Calculated properties

formula & space group & case & method & result & experiment \\
\hline
cubic perovskite cesium calcium chloride & - & - & DFT-PBE & Hill-averaged Poisson ratio 0.265; polycrystalline P-wave velocity 3.841 km/s; transverse acoustic velocity v$_{T}$ in polycrystalline form 2.174 km/s; Debye temperature from elastic wave velocities 225.3 K & - \\
AlAs & Pa-3 & - & DFT-PBEsol & Hill-averaged Poisson ratio 0.254; calculated Vickers hardness (empirical relation) 6.397 GPa; polycrystalline P-wave velocity 5.635 km/s; transverse acoustic velocity v$_{T}$ in polycrystalline form 3.238 km/s; Debye temperature from elastic wave velocities 388.5 K & AlAs (F-43m): longitudinal speed of sound 5.7 km/s (approximate, derived from GaAs/AlAs superlattice line frequencies with elastic model, along growth axis, Raman folded acoustic phonons), Debye temperature 416 K (single crystal); AlAs (zincblende, F-43m): Poisson's ratio 0.3, Knoop hardness 505 kgf/mm² (300 K) \\
Sr2Si & Fm-3m & on the lattice of Ca2Si & r2SCAN+D3(BJ) & Hill-averaged Poisson ratio 0.359; polycrystalline P-wave velocity 4.830 km/s; transverse acoustic velocity v$_{T}$ in polycrystalline form 2.267 km/s; Debye temperature from elastic wave velocities 244.1 K & - \\
pyrite-type platinum diantimonide & Pa$\bar{3}$ & - & DFT-PBEsol & Hill-averaged Poisson ratio 0.283; polycrystalline P-wave velocity 4.341 km/s; transverse acoustic velocity v$_{T}$ in polycrystalline form 2.389 km/s; Debye temperature from elastic wave velocities 281.0 K & Debye temperature 325 K (single crystal, 300 K, calorimetric, approximate, heat capacity) \\
α-Sn & Fd-3m & - & revPBE & Hill-averaged Poisson ratio 0.250; calculated Vickers hardness (empirical relation) 3.070 GPa; polycrystalline P-wave velocity 3.401 km/s; transverse acoustic velocity v$_{T}$ in polycrystalline form 1.965 km/s; Debye temperature from elastic wave velocities 194.1 K & Debye temperature 210 K (gray); Sn (I41/amd): Poisson's ratio 0.36, Knoop hardness 7.2 kgf/mm² (polycrystal, 50 g load), transverse speed of sound 1.7 km/s (approximate); Sn (phase not stated): longitudinal speed of sound 3.32 km/s (bulk (plate) velocity) \\
ZrCo$_{2}$ & Fd$\bar{3}$m & - & DFT-r2SCAN & Hill-averaged Poisson ratio 0.296; polycrystalline P-wave velocity 6.168 km/s; transverse acoustic velocity v$_{T}$ in polycrystalline form 3.319 km/s; Debye temperature from elastic wave velocities 465.2 K & Debye temperature 420 K (from elastic constants) \\
cubic Laves phase lanthanum dialuminide & Fd$\bar{3}$m & - & DFT (LDA) & Hill-averaged Poisson ratio 0.223; polycrystalline P-wave velocity 5.267 km/s; transverse acoustic velocity v$_{T}$ in polycrystalline form 3.147 km/s; Debye temperature from elastic wave velocities 373.4 K & Debye temperature 352 K (calorimetric, low-temperature heat capacity) \\
CsCl-type cesium bromide & - & - & DFT-PBEsol & Hill-averaged Poisson ratio 0.250; polycrystalline P-wave velocity 2.488 km/s; transverse acoustic velocity v$_{T}$ in polycrystalline form 1.436 km/s; Debye temperature from elastic wave velocities 140.8 K & Poisson's ratio 0.27 (isotropic value compiled from measured elastic data), longitudinal speed of sound 2.478 km/s (CsCl type, single crystal, 298 K, Hill average of single-crystal constants, ultrasonic pulse), transverse speed of sound 1.393 km/s (CsCl structure, polycrystal, derived from elastic constants and density, VRH average), Debye temperature 145 K (single crystal) \\
ZrNbCl$_{6}$ & Fm$\bar{3}$m & - & DFT-PBE & Hill-averaged Poisson ratio 0.302; polycrystalline P-wave velocity 5.727 km/s; transverse acoustic velocity v$_{T}$ in polycrystalline form 3.050 km/s; Debye temperature from elastic wave velocities 327.2 K & - \\
K4SnO4 & P-43m & - & DFT-PBEsol & Hill-averaged Poisson ratio 0.456 & - \\
cubic calcium titanium oxide & - & - & DFT-r2SCAN & Hill-averaged Poisson ratio 0.251; polycrystalline P-wave velocity 9.415 km/s; transverse acoustic velocity v$_{T}$ in polycrystalline form 5.430 km/s; Debye temperature from elastic wave velocities 796.8 K & CaTiO3 (orthorhombic, Pnma): transverse speed of sound 5.07 km/s (polycrystal); CaTiO3 (perovskite, Pnma): Poisson's ratio 0.25, longitudinal speed of sound 8.84 km/s (isotropic aggregate), Debye temperature 750 K (from elastic constants, from room-temperature mean sound velocity) \\
galena (lead sulphide) & Fm$\bar{3}$m & - & r2SCAN+rVV10 & Hill-averaged Poisson ratio 0.272; polycrystalline P-wave velocity 3.777 km/s; transverse acoustic velocity v$_{T}$ in polycrystalline form 2.115 km/s; Debye temperature from elastic wave velocities 236.3 K & Poisson's ratio 0.28 (galena, isotropic mean value for mineral), longitudinal speed of sound 4080 m/s (cubic, 298 K), transverse speed of sound 1910 m/s, or 1.91 km/s (NaCl type), Debye temperature 229 K (from elastic constants) \\